First-principles data

C15 TaV2 (space group Fd-3m)
functional: SOGGA
calculated band gap: 0.0 eV
lab value: band gap 0 eV (C-15, a metal, no gap)

GaAlO3 (space group R3m), at 2 GPa
functional: r2SCAN+D3(BJ)
calculated band gap: 3.5 eV
lab value: GaAlO3 (alloy, R-3c): band gap 6.45 eV (film, XPS energy-loss onset)

Cs2KRbS2 (space group P-4m2)
functional: HSE03+SOC
calculated band gap: 2.6 eV

Fr5CuO2Te (space group P4/mmm), -1% biaxial strain in the (110) plane
functional: HISS
calculated band gap: 1.9 eV